Simulation summary

[DFT (PBEsol)] NaAuS (space group P63/mmc) (remark: doubtful): c lattice constant = 8.085 Å
[rev-vdW-DF2] RuCu2O5 (space group I4mm), biaxial ε∥ = -2.4%, (001) plane (remark: doubtful): c lattice constant = 9.371 Å
[r2SCAN meta-GGA] Sc3InAlN5 (space group R3m), -0.75% biaxial strain in the (10-10) plane: c lattice constant = 38.08 Å, theoretical density = 5.254 g/cm^3, average nearest-neighbour interatomic distance = 2.196 Å, minimum distance from In to its nearest neighbors = 2.278 Å, maximum first-shell In–neighbour separation r_max = 2.296 Å, lattice strain perpendicular to the (10-10) planes = 0.454 %
[DFT (PBEsol)] CaRhCoP2 (space group I-4m2), biaxial ε∥ = +0.75%, (100) plane: c lattice constant = 9.621 Å, theoretical density = 5.993 g/cm^3, average nearest-neighbour interatomic distance = 2.438 Å, minimum distance from Ca to its nearest neighbors = 2.992 Å, maximum first-shell Ca–neighbour separation r_max = 3.105 Å, lattice strain perpendicular to the (100) planes = -0.483 %
[HSE06 hybrid DFT] In4Al2P3Sb2As (space group R3), biaxial ε∥ = -0.75%, (10-10) plane: c lattice constant = 20.84 Å, theoretical density = 4.790 g/cm^3, average nearest-neighbour interatomic distance = 2.541 Å, minimum distance from Sb to its nearest neighbors = 2.637 Å, maximum first-shell Sb–neighbour separation r_max = 2.750 Å, lattice strain perpendicular to the (10-10) planes = 0.555 %
[DFT (PBEsol)] SmScSi (space group I4/mmm), +1.2% biaxial strain in the (100) plane: c lattice constant = 15.86 Å, theoretical density = 5.187 g/cm^3, average nearest-neighbour interatomic distance = 2.943 Å, minimum distance from Sm to its nearest neighbors = 3.136 Å, maximum first-shell Sm–neighbour separation r_max = 3.789 Å, lattice strain perpendicular to the (100) planes = -0.918 % [expt.: unstrained SmScSi (I4/mmm): a = 4.255, c = 15.56 Å (diffraction)]
[HSE06 hybrid DFT] ordered Sn0.4Ge0.6S0.2Se0.8 (space group R3m), biaxial ε∥ = +1.2%, (10-10) plane: c lattice constant = 53.42 Å, theoretical density = 5.380 g/cm^3, average nearest-neighbour interatomic distance = 2.677 Å, minimum distance from Se to its nearest neighbors = 2.637 Å, maximum first-shell Se–neighbour separation r_max = 3.131 Å, lattice strain perpendicular to the (10-10) planes = -0.823 %
[DFT (PBEsol)] ScNb4Fe5 (space group P4/mmm), +1.2% uniaxial deformation along [100]: c lattice constant = 15.19 Å, theoretical density = 8.242 g/cm^3, average nearest-neighbour interatomic distance = 2.609 Å, minimum distance from Nb to its nearest neighbors = 2.562 Å, maximum first-shell Nb–neighbour separation r_max = 2.630 Å, average strain perpendicular to the loading direction = -0.399 %
[HSE06 hybrid DFT] 6H-zinc sulfide, biaxial ε∥ = +1%, (10-10) plane: c lattice constant = 18.98 Å, theoretical density = 4.011 g/cm^3, average nearest-neighbour interatomic distance = 2.351 Å, minimum distance from S to its nearest neighbors = 2.351 Å, maximum first-shell S–neighbour separation r_max = 2.366 Å, lattice strain perpendicular to the (10-10) planes = -0.757 % [expt.: unstrained ZnS (6H, P63mc): a = 3.82, c = 18.72 Å, density = 4.099 g/cm³]
[r2SCAN meta-GGA] cobalt distannide (CoSn2) (space group I4/mcm), biaxial ε∥ = -0.8%, (100) plane: c lattice constant = 5.388 Å, theoretical density = 9.197 g/cm^3, average nearest-neighbour interatomic distance = 2.698 Å, minimum distance from Co to its nearest neighbors = 2.694 Å, maximum first-shell Co–neighbour separation r_max = 2.716 Å, lattice strain perpendicular to the (100) planes = 0.421 % [expt.: unstrained CoSn2 (C16 (CuAl2 type), I4/mcm): a = 6.361, c = 5.452 Å (X-ray diffraction)]
[r2SCAN meta-GGA] NiAu2 (space group Cmmm): c lattice constant = 3.674 Å, theoretical density = 16.42 g/cm^3, average nearest-neighbour interatomic distance = 2.683 Å
[HSE06+D3] O1-nickel dioxide (space group P-3m1), -1.6% uniaxial deformation along [1-100] (remark: doubtful: two programs disagree under rVV10): c lattice constant = 4.614 Å
[r2SCAN meta-GGA] Hf5C4O (space group R-3m), -2% uniaxial deformation along [11-20]: c lattice constant = 40.13 Å, theoretical density = 12.95 g/cm^3, average nearest-neighbour interatomic distance = 2.256 Å, minimum distance from Hf to its nearest neighbors = 2.201 Å, maximum first-shell Hf–neighbour separation r_max = 2.390 Å, average strain perpendicular to the loading direction = 0.423 %
[DFT (PBEsol)] La6FeCoSn2 (space group I4mm), -2% uniaxial deformation along [100]: c lattice constant = 10.46 Å, theoretical density = 7.118 g/cm^3, average nearest-neighbour interatomic distance = 2.772 Å, minimum distance from Co to its nearest neighbors = 2.589 Å, maximum first-shell Co–neighbour separation r_max = 2.627 Å, average strain perpendicular to the loading direction = 0.547 %
[r2SCAN meta-GGA] CaRuIn (space group Pnma) (remark: doubtful: two programs disagree under PBEsol): c lattice constant = 8.144 Å
[r2SCAN meta-GGA] aluminum diboride (AlB2) (space group P6/mmm), -2% uniaxial deformation along [1-100]: c lattice constant = 3.268 Å, theoretical density = 3.234 g/cm^3, average nearest-neighbour interatomic distance = 1.917 Å, minimum distance from B to its nearest neighbors = 1.699 Å, maximum first-shell B–neighbour separation r_max = 1.722 Å, average strain perpendicular to the loading direction = 0.184 % [expt.: unstrained AlB2 (AlB2 type, P6/mmm): a = 3.01, c = 3.26 Å; unstrained AlB2 (P6/mmm): density = 3.19 g/cm³ (298 K)]
[r2SCAN meta-GGA] CaFeIrGe2 (space group I-4m2), biaxial ε∥ = +0.75%, (100) plane: c lattice constant = 10.79 Å, theoretical density = 8.121 g/cm^3, average nearest-neighbour interatomic distance = 2.595 Å, minimum distance from Fe to its nearest neighbors = 2.457 Å, maximum first-shell Fe–neighbour separation r_max = 2.471 Å, lattice strain perpendicular to the (100) planes = -0.643 %
[r2SCAN meta-GGA] Pb3CdSe2Te2 (space group R-3m), biaxial ε∥ = +0.75%, (11-20) plane: c lattice constant = 43.52 Å, theoretical density = 7.819 g/cm^3, average nearest-neighbour interatomic distance = 3.078 Å, minimum distance from Pb to its nearest neighbors = 3.097 Å, maximum first-shell Pb–neighbour separation r_max = 3.250 Å, lattice strain perpendicular to the (11-20) planes = -0.814 %
[r²SCAN+D3(BJ)] VPt3Se4Te4 (space group P3m1), spin polarisation off (remark: doubtful): c lattice constant = 22.20 Å
[r2SCAN meta-GGA] WNi8 (space group I4/mmm), +2.4% uniaxial strain along [100]: c lattice constant = 3.476 Å, theoretical density = 10.94 g/cm^3, average nearest-neighbour interatomic distance = 2.481 Å, minimum distance from W to its nearest neighbors = 2.491 Å, maximum first-shell W–neighbour separation r_max = 2.551 Å, average strain perpendicular to the loading direction = -0.753 %
[HSE06+D3] In4Ga2Se5S (space group P3m1), -1.2% uniaxial deformation along [1-100] (remark: doubtful: the cell may not be fully relaxed): c lattice constant = 25.23 Å, average strain perpendicular to the loading direction = 0.272 %
[DFT (PBEsol)] CeBiTe (space group P4/nmm), biaxial ε∥ = -4.5%, (100) plane: c lattice constant = 8.733 Å, theoretical density = 9.343 g/cm^3, average nearest-neighbour interatomic distance = 3.101 Å, minimum distance from Bi to its nearest neighbors = 3.121 Å, maximum first-shell Bi–neighbour separation r_max = 3.384 Å, lattice strain perpendicular to the (100) planes = 4.279 % [expt.: unstrained CeBiTe (P4/nmm): a = 4.459, c = 9.472 Å (single crystal, 298 K, single-crystal X-ray diffraction)]
[HSE06 hybrid DFT] NiAs-type magnesium telluride (space group P63/mmc), +1% uniaxial deformation along [11-20]: c lattice constant = 6.819 Å, theoretical density = 4.824 g/cm^3, average nearest-neighbour interatomic distance = 2.956 Å, minimum distance from Te to its nearest neighbors = 2.956 Å, maximum first-shell Te–neighbour separation r_max = 2.974 Å, average strain perpendicular to the loading direction = -0.282 % [expt.: unstrained MgTe (wurtzite, P63mc): density = 3.85 g/cm³]
[r2SCAN meta-GGA] Ba2LuWO6 (space group P4/mmm), -1% uniaxial deformation along [100]: c lattice constant = 8.292 Å, theoretical density = 8.303 g/cm^3, average nearest-neighbour interatomic distance = 2.187 Å, minimum distance from Ba to its nearest neighbors = 2.881 Å, maximum first-shell Ba–neighbour separation r_max = 3.017 Å, average strain perpendicular to the loading direction = 0.232 %
[r2SCAN meta-GGA] Ti2Ag5 (space group I4/mmm), -1.5% uniaxial deformation along [100]: c lattice constant = 29.13 Å, theoretical density = 8.791 g/cm^3, average nearest-neighbour interatomic distance = 2.835 Å, minimum distance from Ag to its nearest neighbors = 2.855 Å, maximum first-shell Ag–neighbour separation r_max = 2.948 Å, average strain perpendicular to the loading direction = 0.556 %
[r2SCAN meta-GGA] MgLa2Cu3Al4 (space group P-4m2), biaxial ε∥ = -1.2%, (100) plane: c lattice constant = 10.58 Å, theoretical density = 5.093 g/cm^3, average nearest-neighbour interatomic distance = 2.653 Å, minimum distance from Al to its nearest neighbors = 2.427 Å, maximum first-shell Al–neighbour separation r_max = 2.684 Å, lattice strain perpendicular to the (100) planes = 0.986 %
[r2SCAN meta-GGA] β′-TaRu, biaxial ε∥ = -1%, (100) plane: c lattice constant = 3.363 Å, theoretical density = 14.98 g/cm^3, average nearest-neighbour interatomic distance = 2.734 Å, minimum distance from Ru to its nearest neighbors = 2.734 Å, maximum first-shell Ru–neighbour separation r_max = 3.363 Å, lattice strain perpendicular to the (100) planes = 1.032 % [expt.: unstrained TaRu (L1_0, P4/mmm): density = 14.83 g/cm³; unstrained TaRu (P4/mmm): a = 3.053, c = 3.389 Å (diffraction)]
[r2SCAN meta-GGA] WRhNi2 (space group I4/mmm), biaxial ε∥ = -1%, (100) plane: c lattice constant = 7.397 Å, theoretical density = 13.53 g/cm^3, average nearest-neighbour interatomic distance = 2.585 Å, minimum distance from W to its nearest neighbors = 2.583 Å, maximum first-shell W–neighbour separation r_max = 2.622 Å, lattice strain perpendicular to the (100) planes = 1.226 %
[DFT (PBEsol)] Mo2TiN (space group P63/mmc) (remark: doubtful): c lattice constant = 13.80 Å
[r2SCAN meta-GGA] Fe2Ni7 (space group P-62m), biaxial ε∥ = -1.2%, (10-10) plane: c lattice constant = 2.417 Å, theoretical density = 9.011 g/cm^3, average nearest-neighbour interatomic distance = 2.371 Å, minimum distance from Fe to its nearest neighbors = 2.338 Å, maximum first-shell Fe–neighbour separation r_max = 2.506 Å, lattice strain perpendicular to the (10-10) planes = 0.952 %
[r²SCAN+D3(BJ)] Tl2O (space group R-3m), +1.5% uniaxial strain along [11-20]: c lattice constant = 38.18 Å, theoretical density = 10.23 g/cm^3, average nearest-neighbour interatomic distance = 2.520 Å, minimum distance from Tl to its nearest neighbors = 2.520 Å, maximum first-shell Tl–neighbour separation r_max = 2.548 Å, average strain perpendicular to the loading direction = -0.526 % [expt.: unstrained Tl2O (rhombohedral, R-3m): density = 10.36 g/cm³; unstrained Tl2O (trigonal, R-3m): a = 3.516, c = 37.67 Å]
[r2SCAN meta-GGA] Ge4Si3C (space group R3m), biaxial ε∥ = -1.5%, (11-20) plane: c lattice constant = 36.40 Å, theoretical density = 4.324 g/cm^3, average nearest-neighbour interatomic distance = 2.196 Å, minimum distance from Ge to its nearest neighbors = 2.210 Å, maximum first-shell Ge–neighbour separation r_max = 2.418 Å, lattice strain perpendicular to the (11-20) planes = 0.831 %